r²SCAN predicts that trigonal PrCuGeH in P-3m1, No. 164 has a volume of 16 Å^3/atom.
r²SCAN gives tetragonal ordered Hg0.625Zn0.375S in I-4m2, No. 119 a bulk modulus K of 65 GPa.
r²SCAN gives alpha-NaFeO2-type SrHfN2 in R-3m, No. 166 an E_f of -1.6 eV per atom.
r²SCAN+rVV10 predicts that trigonal intermetallic CsAgZn12Al2 in P321, No. 150 has a ρ_calc of 6.09 g cm⁻³, an energy above the convex hull of competing phases of 42 meV/atom and a density of states at the Fermi energy of 0.24 per eV per atom.
r²SCAN predicts that Ca12Mg5AuIr6O36 in P-1 has an E_f of -2.2 eV per atom.
r²SCAN predicts that a helium interstitial defect in orthorhombic tantalum gallium carbide (Ta4GaC2) in Cmcm, No. 63 has a single-atom helium binding energy in the host of -4.16 eV, a ΔV on adding one He atom of 7.7 Å3 and a change in total magnetic moment of the cell on adding one He atom of 0.00 μB.
r²SCAN predicts that a (116) slab of tetragonal lanthanum platinum silicide (LaPt2Si) in I4_1/amd, No. 141 has a work function of 3.7 eV.
r²SCAN gives ScHfAu2N in P3m1 a volume of 16 Å^3/atom.
HSE06+D3 predicts that Pb4O3Br2 in Ccce has a volume of 23 Å^3/atom.
r²SCAN gives CaZr2O5 in C2/c a ρ_calc of 4.83 g cm⁻³ and a cohesive energy per atom of 7.00 eV per atom.
r²SCAN gives a (132) slab of monoclinic Ir2Si2O7 in C2/m, No. 12 a surface energy γ of 1.3 J/m2.
HSE06 gives orthorhombic ZnBe(CN2)2 in I2_12_12_1, No. 24 a calculated band gap of 5.1 eV.
r²SCAN gives a hydrogen interstitial defect in monoclinic hafnium nitride (Hf26N35) in C2/m, No. 12 a single-atom hydrogen binding energy in the host of 2.56 eV, a ΔV on adding one H atom of -0.1 Å3 and a change in total magnetic moment of the cell on adding one H atom of 0.48 μB.
In the lab, La2Ti2O7 (P21) shows a volume of 12.65 Å³/atom (diffraction). HSE06 gives orthorhombic lanthanum titanium oxide (La2Ti2O7) in Cmc2_1, No. 36 a volume of 13 Å^3/atom.
r²SCAN gives tetragonal intermetallic Ti5Cu4 in I4/mmm, No. 139 an E_f of -0.1 eV per atom.
Experiment gives Nb5Si3 (I4/mcm) a formation enthalpy of -452.2 kJ/mol. r²SCAN predicts that Nb5Si3 in I4/mcm has an E_f of -0.7 eV per atom.
r²SCAN predicts that LaRuIrSi2 in I-4m2 has a volume of 18 Å^3/atom.
r²SCAN predicts that B2 ScPt has a magnetic moment per atom of 0.0 μ_B/atom.
r²SCAN predicts that orthorhombic cadmium aluminum oxide (Cd5Al6O14) in Cmc2_1, No. 36 has a magnetic moment per atom of 0.0 μ_B/atom.
r²SCAN predicts that orthorhombic ordered Sn0.25Ge0.5Si0.25 in Pna2_1, No. 33 has a bulk modulus K of 68 GPa.
r²SCAN gives orthorhombic scandium thorium nitride (Sc9ThN10) in Cmmm, No. 65 a G of 136 GPa and an elastic modulus of 332 GPa.
r²SCAN gives a (100) slab of orthorhombic KHfO(AsO4) in Pna2_1, No. 33 a surface energy γ of 1.0 J/m2.
r²SCAN+U predicts that orthorhombic copper zinc vanadium oxide (CuZnVO4) in Imma, No. 74 has a G of 58 GPa and an elastic modulus of 158 GPa.
r²SCAN+rVV10 gives CaMgMo6S8 in P-1 a ρ_calc of 5.03 g cm⁻³, an energy above the convex hull of competing phases of 5 meV/atom and a cohesive energy per atom of 5.13 eV per atom.